Calculated properties

BiY2O2 (space group I4/mmm, No. 139) (+3.6% [100] uniaxial strain) was studied in DFT (r2SCAN), where its near-Fermi-level density of states (DOS, window half-width ≈ 0.2 eV) equals 0.124 states/eV per atom and its longitudinal stress in uniaxial tension (+) or compression (−) equals 3.202 GPa.

Within DFT (r2SCAN), Al5Cu3IrRu (space group Cm, No. 8) is found to have a length of lattice vector a of 11.70 Å, a lattice parameter b of 4.076 Å, a c of 7.063 Å, a D_calc of 7.286 g/cm^3, an average distance from each atom to its closest neighbor of 2.483 Å and a cell angle beta (conventional cell) of 123.1 deg.

K2NiF4-type calcium orthogermanate ((100) biaxial strain, ε = +1.5%) was studied in PBEsol+D3, where its electron band mass equals 0.40 m_0.

Within r2SCAN+rVV10, Sn2GeS6 (space group R-3, No. 148) (pressure: 2 GPa) is found to have an electron band mass of 0.37 m_0.

Within PBEsol+DMFT, FeTi2Ga2 (space group P4/mbm) (+3% biaxial strain in the (001) plane, other dimensions held) is found to have a calculated E_g of 0.00 eV.

C8H4P2 (space group P2_1/c, No. 14) was studied in r2SCAN+D3(BJ) (remark: doubtful: it relaxed to a cell whose proportions differ from the given one's by over 8%), where its electron band mass equals 1.33 m_0.

Within DFT (r2SCAN), CsICl6 (space group R-3, No. 148) ((0001) biaxial strain, ε = -1.5%) (remark: doubtful) is found to have an electron band mass of 1.32 m_0.

Within optPBE-vdW, Cd2SnO4 (space group Pbam) is found to have a cell volume per atom of 13.4 Å³ per atom. As measured, Cd2SnO4 (Pbam) has a volume of 12.51 Å³/atom (diffraction).

MoCrNb2 (space group P4/mmm, No. 123) was studied in DFT-PBEsol, where its cell volume per atom equals 15.4 Å³ per atom.

Within r2SCAN+D3(BJ), S (space group R-3m) is found to have a near-Fermi-level density of states (DOS, window half-width ≈ 0.2 eV) of 1.040 states/eV per atom and an average electron speed at the Fermi level of 3.580 10⁵ m/s.

Within DFT (r2SCAN), AgCuAu2Sn2 (space group Immm) (+1% uniaxial strain along [100]) is found to have a maximum first-shell bond length around copper of 3.021 Å and a strain averaged over the two transverse directions of -0.361 %.

Ir3MoTi2Hf2 (space group I-4m2, No. 119) was studied in vdW-DF-cx (remark: doubtful: the average over energy may be far from the value at the Fermi level itself, and can even change the other way), where its near-Fermi-level density of states (DOS, window half-width ≈ 0.2 eV) equals 0.496 states/eV per atom.

Within DFT (r2SCAN), In3PAs2 (space group I-4m2, No. 119) is found to have a calculated E_g^dir of 0.370 eV. In experiments on In3PAs2 (alloy, F-43m), the band gap is 0.7 eV (0 K, transmission edge and photoluminescence).

Within r2SCAN+D3(BJ), SnPt3S4Se4 (space group P3m1) (at 2 GPa) is found to have a near-Fermi-level density of states (DOS, window half-width ≈ 0.4 eV) of 0.140 states/eV per atom.

Within HSEsol, AcCsS2 (space group P6_3/mmc, No. 194) is found to have an electron band mass of 0.54 m_0.

Within hybrid DFT (HSE06), Ni3P2 (space group P-4m2, No. 115) is found to have a near-Fermi-level density of states (DOS, window half-width ≈ 0.2 eV) of 0.416 states/eV per atom.

SnInTe (space group R-3m, No. 166) was studied in optPBE-vdW, where its cell volume per atom equals 38.2 Å³ per atom.

tristrontium tungstate (space group C2/m, No. 12) ((010) biaxial strain, ε = +1%) was studied in DFT (r2SCAN), where its hole effective mass (harmonic mean over directions) equals 2.438 m_0, its strain energy E_s equals 1.831 meV per atom and its average in-plane normal stress (+ tensile, − compressive) equals 2.127 GPa.

Within EAM (force field), TaTiCo6 (space group Pmm2) (+2% biaxial strain in the (001) plane) is found to have a cell volume per atom of 12.7 Å³ per atom.

SnSe3 (space group P4/nmm) was studied in PET-OMat-S (machine-learned potential), where its bulk modulus B equals 37 GPa.

Within DFT (r2SCAN), SnZnPb2Te4 (space group P2/m, No. 10) (at the lattice parameters of Pb2CdSnTe4) is found to have a near-Fermi-level density of states (DOS, window half-width ≈ 0.2 eV) of 0.118 states/eV per atom.

Within vdW-DF3-opt1, RuY (space group P6_3/mmc, No. 194) is found to have a near-Fermi-level density of states (DOS, window half-width ≈ 0.2 eV) of 0.430 states/eV per atom and an average electron speed at the Fermi level of 6.446 10⁵ m/s.

Within WC, Lu2WMo (space group P4mm) is found to have a near-Fermi-level density of states (DOS, window half-width ≈ 0.2 eV) of 0.797 states/eV per atom and an average electron speed at the Fermi level of 3.483 10⁵ m/s.

Within DFT (r2SCAN), MnPt2Fe (space group Pmmm, No. 47) (remark: not the ground state) is found to have a heat of formation of -0.48 eV per atom.

Ru5MnSi4 (space group P4/mmm, No. 123) was studied in MS-B86bl (remark: not the ground state), where its near-Fermi-level density of states (DOS, window half-width ≈ 0.2 eV) equals 0.342 states/eV per atom and its largest single-site spin moment (m_max) equals 3.515 μB.

Within DFT (LDA), Cu2MnGa (space group Fm-3m) (spins tetrahedral) (remark: doubtful) is found to have a magnetic moment per atom of 0.00 μB per atom.

Pb4Zn2Se3Te3 (space group C2/m) was studied in revM06, where its calculated E_g^dir equals 2.480 eV.

Within DFT (r2SCAN), tantalum arsenide (space group Cmcm, No. 63) is found to have a near-Fermi-level density of states (DOS, window half-width ≈ 0.4 eV) of 0.446 states/eV per atom, a VRH shear modulus G of 97.09 GPa, an E_VRH of 247.2 GPa, a Poisson's ratio (Voigt–Reuss–Hill average) of 0.273, a longitudinal sound speed in the polycrystalline material of 4.986 km/s and a speed of sound (shear waves, polycrystal) of 2.786 km/s.

Within PET-OMAD-S (machine-learned potential), Ta3ZrC4 (space group C2/m, No. 12) is found to have a lowest zone-center optical phonon frequency (negative if imaginary) of 103.9 cm^-1.

Within DFT (r2SCAN), ZrSc2Pt3Cd3 (space group Amm2) is found to have a cell volume per atom of 19.2 Å³ per atom.

Al3GaAs4 (space group P-43m, No. 215) was studied in HSE06@PBE, where its calculated E_g^dir equals 2.005 eV. In the lab, Ga0.25Al0.75As (alloy, F-43m) shows a smallest direct gap of 2.42 eV (300 K, Schottky barrier photoresponse).

Within DFT (r2SCAN), TiSiP (space group P4/nmm, No. 129) is found to have a D_calc of 4.013 g/cm^3, an average distance from each atom to its closest neighbor of 2.503 Å, a length of lattice vector a of 3.387 Å, a c of 7.714 Å and an avg. NN distance at the Ti site (9 neighbors) of 2.625 Å.